Simulation summary

Task: estimate the revTPSS result for hcp Tm (P6₃/mmc).
Answer: lattice constant a 3.513 Å and lattice constant c 5.457 Å
Measurements on it find a = 3.538, c = 5.555 Å.

Task: estimate the BEEF-vdW result for Cs2SnP2Se6 (P21/c).
Answer: lattice constant a 10.556 Å, lattice constant b 13.545 Å, lattice constant c 11.311 Å and cell angle β 94.65 degrees

Q: What does DFT (r2SCAN) give for orthorhombic NaBF₄?
A: The lattice constant a is 6.786 Å, the lattice constant b is 6.091 Å and the lattice constant c is 6.785 Å.
In the lab, NaBF4 (Cmcm) shows a = 6.842, b = 6.272, c = 6.795 Å (293 K, synchrotron powder XRD, on the paper's own axes).

Q: What does B3LYP give for Pr3Ga3Ge2O10S3 (P-62c)?
A: The lattice constant a is 10.239 Å and the lattice constant c is 7.488 Å.

Task: estimate the MS2 result for YVO4 (I41/amd).
Answer: lattice constant a 7.132 Å and lattice constant c 6.272 Å
When it is measured, a = 7.144 Å (tetragonal).

Q: What does SCAN give for YBCO-124 (Ba2YCu4O8)?
A: The lattice constant a is 3.851 Å, the lattice constant b is 27.000 Å and the lattice constant c is 3.854 Å.
Experiment gives it a = 3.869 Å (powder XRD, on the paper's own axes).

Task: estimate the PBE0 result for xenotime TmPO₄.
Answer: lattice constant a 6.821 Å and lattice constant c 5.940 Å
When it is measured, a = 6.847, c = 5.994 Å (zircon).

Task: estimate the optB88-vdW result for orthorhombic Al₂W₃O₁₂.
Answer: lattice constant a 12.609 Å, lattice constant b 9.124 Å and lattice constant c 9.198 Å

Q: What does HSEsol give for benitoite-type BaTiSi₃O₉?
A: The lattice constant a is 6.595 Å and the lattice constant c is 9.741 Å.
In experiments on it, a = 6.6, c = 9.71 Å (benitoite).

Q: What does SCAN give for KAsSe2 (Cc)?
A: The lattice constant a is 7.802 Å, the lattice constant b is 10.670 Å, the lattice constant c is 12.704 Å and the cell angle β is 108.08 degrees.

Q: What does DFT (r2SCAN) give for beta-BeI₂?
A: The lattice constant a is 12.694 Å and the lattice constant c is 21.245 Å.
In the lab, it shows a = 12.19, c = 21.325 Å (diffraction).

Task: estimate the RPBE result for LaCu2 (P6/mmm).
Answer: lattice constant a 4.395 Å and lattice constant c 3.905 Å
Experimentally, it has a = 4.345, c = 3.819 Å (diffraction).

Task: estimate the vdW-DF2 result for aluminate sodalite Ca₄Al₆WO₁₆ (I4̄3m).
Answer: lattice constant a 9.507 Å
In the lab, it shows a = 9.29 Å (diffraction).

Q: What does PBE0 give for orthorhombic VIr?
A: The lattice constant a is 5.724 Å, the lattice constant b is 6.730 Å and the lattice constant c is 2.821 Å.
As measured, VIr (Cmmm) has a = 5.791, b = 6.756, c = 2.796 Å (diffraction, on the paper's own axes).

Q: What does r2SCAN+D3 give for phenacite-type Li₂MoO₄?
A: The lattice constant a is 14.219 Å and the lattice constant c is 9.490 Å.
Experimentally, it has a = 14.318, c = 9.576 Å (150 K, diffraction).

Task: estimate the DFT (r2SCAN) result for Na2Zn3(SeO3)4 (C2/c).
Answer: lattice constant a 12.209 Å, lattice constant b 6.704 Å, lattice constant c 14.573 Å and cell angle β 90.20 degrees